DFT results

compound  symmetry  case  functional  remark  result  experiment
cubic CeO₂  -  -  PET-OMat-S+D3(BJ) (machine-learned potential)  -  volume 13 Å³/atom  volume 13.19 Å³/atom (295 K, diffraction)
TaSr₂NO₃  Cmcm  -3.6% biaxial (010) strain at constant perpendicular cell length  r²SCAN+rVV10  -  energy relative to the unstrained cell 45.57 meV/atom; mean in-plane stress, positive in tension -15.12 GPa  -
ZnZr₃C  Pm3̄m  -  r²SCAN-L  -  formation energy -0.5 eV/atom  -
In₂AgS₃I  Cm  -  MACE-MPA-0+D3(BJ) (machine-learned potential)  without LO-TO splitting  highest zone-center phonon 315 cm-1  -